Calculated properties

Experiment gives PdAsS (P213) a = 5.951 Å (diffraction). Calculations on PdAsS in No. 198 with DFT (r2SCAN) yield a lattice parameter along the a axis of 5.992 angstrom, a theoretical density of 6.588 g/cm3, a mean nearest-neighbor separation of 2.345 angstrom and a closest atom–atom distance of 2.265 angstrom. Calculations on LaSnSbO₆ in No. 149 with DFT (r2SCAN) yield a lattice parameter along the a axis of 5.347 angstrom, a lattice parameter c of 5.199 angstrom, a theoretical density of 6.132 g/cm3, a mean nearest-neighbor separation of 2.055 angstrom and a closest atom–atom distance of 1.995 angstrom.